DFT (LDA) predicts that a neutral gallium vacancy defect (Vac_Ga) (site 6 of 7) in Ga7P2As2Sb3 (Cm) (42-atom cell, from the pure elements) (remark: doubtful: it includes the strain energy of another functional's geometry) has an E_f of 2.10 eV.

DFT-PBEsol gives a zinc-on-arsenic substitution (Zn_As) in AlAg2AsS4 (P1) (1 in 4) a substitution energy of -1.34 eV.

HSE12s predicts that the (001) facet of AgBa2O4 (I4/mmm) (6.4 Å film) has a density of states within about 0.2 eV of the Fermi energy of 0.065 states/eV per atom.

DFT-PBEsol predicts that a neutral Sn vacancy in CsRbSn2O3 (R-3m) (28-atom cell) (remark: doubtful) has a net spin magnetic moment per cell of 0.489 Bohr magnetons and a largest local spin magnetic moment μ_spin of 0.034 Bohr magnetons.

HSE06+D3(BJ) gives a 2D sheet of 1T-niobium(IV) telluride (1 layer) a work function of 4.75 eV.

DFT-PBEsol gives Au4PdCa5 (P4/mmm) a theoretical bandgap of 0.00 eV.

DFT-PBEsol predicts that RbAlSbH (R3m) has a single-crystal elastic constant C33 of 42.16 GPa, a single-crystal elastic constant C44 of 13.65 GPa, a VRH Poisson's ratio of 0.243, a longitudinal sound speed in the polycrystalline material of 3.712 km/s, a polycrystalline transverse sound velocity of 2.162 km/s and a Debye temperature (elastic) of 238.5 K.

DFT-PBEsol predicts that the (100) facet of Al2Rh2Ca (P4/mbm) (11.1 Å film) has a surface energy σ of 1.92 J m-2.

DFT-r2SCAN predicts that the (110) facet of ordered ScAs0.5Sb0.5 (P4/mmm) (16.9 Å film) has a work function of 4.44 eV.

PBEsol+U gives the (10-10) facet of Mn2TiO6 (P-31m) (8.3 Å film) (remark: not the ground state; doubtful: it includes the strain energy of another functional's geometry) a surface energy σ of 2.22 J m-2.

DFT-PBEsol predicts that the (100) facet of Al2CuPd6 (Fmmm) (6.0 Å film) (remark: doubtful) has a density of states within about 0.2 eV of the Fermi energy of 0.399 states/eV per atom.

DFT-r2SCAN gives Cu substituting for Hf in HfSiO4 (I41/amd) (1 in 8) a net spin magnetic moment per cell of 3 Bohr magnetons and a largest local spin magnetic moment μ_spin of 1.048 Bohr magnetons.

r²SCAN+rVV10 gives the (100) facet of VSiSb (P4/nmm) (5.3 Å film) a magnetic moment of 0.45 Bohr magnetons per atom.

DFT-r2SCAN predicts that the (010) facet of Cu3Ni2Pt (Cm) (7.8 Å film) (remark: doubtful) has a work function of 4.49 eV.

EAM (force field) gives Al2Cu5 (R-3m) an average volume per atom of 12.6 Å^3/atom.

N12-SX predicts that the (110) facet of disodium peroxide (Cmce) (4.3 Å film) (remark: doubtful: it includes the strain energy of another functional's geometry) has a surface energy σ of 0.56 J m-2.

MN15-L gives MoTi3 (Fm-3m) (remark: doubtful) a magnetic moment of 1.07 Bohr magnetons per atom.

TASK gives a bismuth-on-barium substitution (Bi_Ba) in scheelite-type barium tungsten oxide (I4_1/a) (1 in 4) a theoretical largest spacing between adjacent energy levels near the Fermi level of 3.788 eV and a theoretical HOMO-LUMO gap of 0.946 eV.

DFT-r2SCAN predicts that a neutral sulfur vacancy defect (Vac_S) (site 1 of 4) in Zn3S2Se (Pm) (24-atom cell) has an average displacement of first-nearest-neighbor atoms away from the defect site of -0.141 Å and a maximum host-atom displacement Δr_max of 0.706 Å.

rigid-ion Morse (force field) predicts that Ti2GeO6 (P4_2/mnm) (remark: without LO-TO splitting) has a highest-frequency Γ mode without LO–TO splitting of 913 cm⁻¹.

HSE12s predicts that the (101) facet of scheelite-type lutetium vanadate (I4_1/a) (13.5 Å film) has an ionization energy of 7.36 eV.

SOGGA predicts that a boron-on-carbon substitution (B_C) (next to 4 Si) in ordered Ge0.5SiSn0.5C (Pmm2) (1 in 8) has a substitution energy of 0.41 eV.

As measured, bulk In0.75Ga0.25As (alloy, F-43m) has a band gap of 0.57 eV (12 K, band-to-band photoluminescence peak). DFT-HSE06 predicts that the (11-20) facet of ordered In0.75Ga0.25As (P3m1) (4.2 Å film) has a theoretical smallest direct gap of 2.489 eV.

HISS predicts that a bismuth-on-arsenic substitution (Bi_As) in Hf4C2AsS (P-6m2) (1 in 4) has a density of states within about 0.4 eV of the Fermi energy of 0.234 states/eV per atom.